When skutterudite CoAs3 (Im-3) is calculated with r²SCAN, the formation energy is -0.28 eV/atom.
We ran r²SCAN on RbSnTe2 (I4/mcm) and found that its formation energy is -0.67 eV/atom.
When Mg4PdGa (I422) is calculated with r²SCAN, the formation energy is -0.36 eV/atom.
We ran r²SCAN+rVV10 on CaCu2S2 (P-3m1) and found that its formation energy is -1.12 eV/atom.
When ordered HfGe0.5Si1.5 (C2221) is calculated with r²SCAN, the formation energy is -0.46 eV/atom.
When ZnTeO4 (P2/c) is calculated with r²SCANh, the formation energy is -1.25 eV/atom.
We ran r²SCAN+rVV10 on CaSc2S4 (Pnma) and found that its formation energy is -2.30 eV/atom.
We ran HSE06 on GeVO(PO4) (Pna21) and found that its formation energy is -2.11 eV/atom.
We ran r²SCAN on Sc3Sb2S (P-3m1) and found that its formation energy is -1.40 eV/atom.
When ordered MgTe0.25Se0.75 (R-3m) is calculated with r²SCAN+rVV10, the formation energy is -1.32 eV/atom.
When CaCo2AsN (Cmcm) is calculated with r²SCAN+rVV10, the formation energy is -0.61 eV/atom.
When MgCd3Te4 (P-43m) is calculated with HSEsol, the formation energy is -0.66 eV/atom.
When Zn7Be8PdS16 (P1) is calculated with r²SCAN, the formation energy is -0.97 eV/atom.
When Cd8Al8Sb7AsTe8 (P1) is calculated with HSEsol, the formation energy is -0.40 eV/atom.
We ran r²SCAN+rVV10 on Ge2Se3 (P21/c) and found that its formation energy is -0.23 eV/atom.
We ran r²SCAN on LiSCN (lithium thiocyanate) (Pnma) and found that its formation energy is -0.45 eV/atom.
We ran r²SCAN on K2Y2B2TeO10 (P21/c) and found that its formation energy is -2.65 eV/atom.
When Bi3Te2S2 (C2/m) is calculated with r²SCAN+rVV10, the formation energy is -0.20 eV/atom.
We ran r²SCAN on Sm2Te3 (samarium(III) telluride) (Pnma) and found that its formation energy is -1.70 eV/atom.
When MnOs3 (Pmmm) is calculated with r²SCAN, the formation energy is 0.06 eV/atom.
We ran r²SCAN on Co2MnGe (Fm-3m) and found that its formation energy is -0.27 eV/atom. In experiments on it, the formation enthalpy is -126.4 kJ/mol (powder, 298 K, high-temperature direct synthesis calorimetry).
We ran r²SCAN+U on Lu15Cu16WO48 (Cm) and found that its formation energy is -2.22 eV/atom.
We ran PBEsol on Zr2Fe3Ge (P63/mmc) and found that its formation energy is -0.50 eV/atom.
We ran r²SCAN+rVV10 on Sc3MgO (Pm-3m) and found that its formation energy is -1.35 eV/atom.
We ran r²SCAN on Ba16Zr3Ti12RuO48 (P1) and found that its formation energy is -3.36 eV/atom.
When CaLa2CoO6 (R-3) is calculated with r²SCAN, the formation energy is -2.85 eV/atom.
When LiRh2Bi (Fm-3m) is calculated with r²SCAN, the formation energy is -0.29 eV/atom.
We ran r²SCAN on Gd5Y3O12 (I212121) and found that its formation energy is -3.78 eV/atom.
When LuWN2 (Pnma) is calculated with r²SCAN, the formation energy is -1.27 eV/atom.
When ThOS (P4/nmm) is calculated with r²SCAN, the formation energy is -3.36 eV/atom.
We ran PBE0 on K8Li8Pb7GeF48 (P312) and found that its formation energy is -2.55 eV/atom.
When TaRh (Pmma) is calculated with r²SCAN, the formation energy is -0.49 eV/atom.